Computed values

Hf2N2IBr (001) (P2_1/m) / DFT (r2SCAN) / γ_surf: 0.02 J m-2
SrCdO2 (R-3m) / hybrid DFT (HSE06) / calculated energy band gap: 3.17 eV
Y3Ni7B2 (Cmmm) / DFT (r2SCAN) / mean atomic volume: 13.5 A^3/atom
BaC2S2O6F6 (C2/c) / r²SCAN+rVV10 / mean atomic volume: 13.6 A^3/atom [measured: volume = 14.97 Å³/atom (diffraction)]
ReRuOs2 (Cmcm), Cu in dilute solid solution / DFT (r2SCAN) / Cu solution energy E_sol: 1.01 eV / Cu solution enthalpy at saturation: 1.01 eV / misfit volume of Cu: -1.5 Å^3 / enthalpy of solution at saturation relative to that from the pure element: 0.00 eV
Zr5Sn4N3 (P-3m1) / DFT (r2SCAN) / density ρ: 7.64 g/cm³ / formation energy ΔE_cp relative to the most competing phases: 141 meV/atom / atomisation energy per atom: 5.71 eV atom⁻¹ / DOS(E_F): 0.26 per eV per atom
YSnF7 (P2_1) / r²SCAN+rVV10, averaged at 300 K / average effective mass of holes: 11.02 m0
CaLa2Y2W2O12 (C2/m), (20-1) surface / DFT (r2SCAN) / γ_surf: 1.29 J m-2
MnTa3O6 (Immm) / DFT (r2SCAN) / maximum local moment m_max: 4.26 μB / magnetic polarization J: 0.00 T / magnitude of the spin polarisation P at the Fermi energy: 0.00 % / ferromagnetic stabilization energy relative to the lowest competing magnetic order: -11 meV per magnetic atom
La2InO2 (I4/mmm) / r²SCAN+rVV10 / density ρ: 6.03 g/cm³ / formation energy ΔE_cp relative to the most competing phases: 36 meV/atom / atomisation energy per atom: 6.04 eV atom⁻¹
Ra6AgS5 (01-14) (P-3m1) / r²SCAN+rVV10 / work function φ: 1.95 eV
Ba3Bi2O8 (C2/c), spin polarisation off / DFT (r2SCAN) / calculated energy band gap: 1.46 eV
ScGeH3CO3 (R-3) / r²SCAN+D4 / ΔE_f: -1.61 eV atom⁻¹
ZnBeSiO4 (112) (I-4) / DFT (r2SCAN) (remark: may be polar) / γ_surf: 2.83 J m-2
ZnSi3C2N2 (Pmn2_1) / r²SCANh / magnetization M: 0.00 μB per atom
BaLaAlTiO6 (F-43m) / DFT (r2SCAN) / calculated energy band gap: 3.25 eV
Ga2Al2Ge9SiO26 (P-1) / r²SCAN+rVV10 / magnetization M: 0.00 μB per atom
anti-K2NiF4-type Sr4P2O (110) / r²SCAN+rVV10 / γ_surf: 0.75 J m-2
LiWO2 (P-1) / HSE06 with spin-orbit coupling / calculated energy band gap: 1.42 eV
Bi10Cu11Sb2S23 (Pm) / DFT (r2SCAN) / magnetization M: 0.00 μB per atom
Li2FeCr3O8 (C2/m) / DFT (r2SCAN) / ΔE_f: -2.16 eV atom⁻¹
Co3Ga4 (Cmmm) / DFT (r2SCAN) / mean atomic volume: 12.6 A^3/atom
Li2LaBiTe (R-3m) / r²SCAN+D4 / magnetization M: 0.00 μB per atom
Er3Ru2GaGe2 (Cmcm) / DFT (r2SCAN) / mean atomic volume: 19.7 A^3/atom